DFT results

crystal  symmetry  case  theory  remark  result  measured
ordered Mg0.5Zn0.5O  R3m  (0001)-plane biaxial strain: +2%  DFT (LDA)  doubtful  hole mass (harmonic mean over directions) 0.698 m_e  -
ordered Hf0.5Zr0.5SnO4  C2  -  DFT (PBEsol)  -  hole mass (harmonic mean over directions) 2.228 m_e; shear modulus (Hill average) 84.72 GPa; Young's modulus (Hill average) 222.8 GPa; highest zone-centre vibration of the computed cell 710.7 cm⁻¹; energy of mixing from ZrSnO4 and HfSnO4 in the C2/c structure 0.142 meV/atom; Poisson's ratio (Hill average) 0.315  -
SnPbTi2O6 (tin lead titanium oxide)  I4mm  -  hybrid DFT (HSE06)  -  hole mass (harmonic mean over directions) 0.682 m_e; energy of mixing from PbTiO3 and SnTiO3 in the P4mm structure -3.832 meV/atom  -
C2 N2 Ni1 Se2  C2/m  -  rVV10  doubtful: the gap is so narrow that the bands may be inverted  hole mass (harmonic mean over directions) 0.642 m_e  -
Mg2CdZnSe4  Amm2  -  DFT (r2SCAN)  -  hole mass (harmonic mean over directions) 0.472 m_e  -
YAgS2 (yttrium silver sulfide)  P-3m1  -  DFT (r2SCAN)  -  hole mass (harmonic mean over directions) 0.441 m_e  -
K2TiH6  P-62m  -  DFT (LDA)  -  hole mass (harmonic mean over directions) 2.892 m_e  -
O6 Pb1 S1 Sr1  P312  -  DFT (r2SCAN)  doubtful  hole mass (harmonic mean over directions) 4.692 m_e  -
Ag1 Cu1 Ge1 S4 Zn1  I-4  -  DFT (LDA)  -  hole mass (harmonic mean over directions) 0.210 m_e  -
half-Heusler YNiBi  F-43m  at 8 GPa  DFT (r2SCAN)  -  hole mass (harmonic mean over directions) 0.206 m_e  YNiBi (F-43m) at ambient pressure: hole mass = 0.4 m_e (powder, 300 K, density-of-states mass from Seebeck and Hall data)
ordered Zn0.75Cd0.25P2  P1  -  DFT (LDA)  -  hole mass (harmonic mean over directions) 0.420 m_e  -
Ba1 I1 S1  Immm  -  TASK  doubtful  hole mass (harmonic mean over directions) 4.610 m_e  -
ordered BiSeI0.25Br0.5Cl0.25  Cm  -  r²SCAN+D3(BJ)  -  hole mass (harmonic mean over directions) 2.585 m_e; highest zone-centre vibration of the computed cell 183.7 cm⁻¹; energy of mixing from Bi2Se2IBr and Bi2Se2BrCl in the Pm structure 3.068 meV/atom  -
CsK2AgO2 (cesium potassium silver oxide)  I4/mmm  -  DFT (r2SCAN)  -  hole mass (harmonic mean over directions) 2.407 m_e  -
ordered Cd0.8Zn0.2S0.6Te0.4  R3m  -  DFT (r2SCAN)  doubtful: the gap is so narrow that the bands may be inverted  hole mass (harmonic mean over directions) 0.221 m_e  -
In2Ga2Al3As7 (indium gallium aluminum arsenide)  R3m  -  r²SCAN+D3(BJ)  -  hole mass (harmonic mean over directions) 0.205 m_e  -
KLaZr2O6  P4/mmm  -  mBEEF  -  hole mass (harmonic mean over directions) 1.706 m_e  -
ordered Mg0.5Zn0.5SnAs2  I-4  -  PBEsol+D3(BJ)  doubtful: the gap is so narrow that the bands may be inverted  hole mass (harmonic mean over directions) 0.081 m_e  -
BeAg2TiSe4 (beryllium silver titanium selenide)  I-42m  -  WC  -  hole mass (harmonic mean over directions) 1.597 m_e  -
HfTi2C3 (hafnium titanium carbide)  P3m1  -  DFT (r2SCAN)  doubtful  hole mass (harmonic mean over directions) 0.912 m_e  -
AlNbO4  Pnc2  -  MVS  -  hole mass (harmonic mean over directions) 2.035 m_e  -
B3 Ga1 In1 N5  Cm  -  DFT (PBEsol)  -  hole mass (harmonic mean over directions) 0.869 m_e  -
SrCa3Cl8  Pm-3m  -  DFT (PBEsol)  -  hole mass (harmonic mean over directions) 0.932 m_e; shear modulus (Hill average) 13.95 GPa; Young's modulus (Hill average) 37.68 GPa; highest zone-centre vibration of the computed cell 228.5 cm⁻¹; Poisson's ratio (Hill average) 0.351; longitudinal speed of sound in a polycrystal 4.735 km/s  -
ordered Hf0.5Zr0.5RhSb  R3m  -  LAK  -  hole mass (harmonic mean over directions) 0.366 m_e  -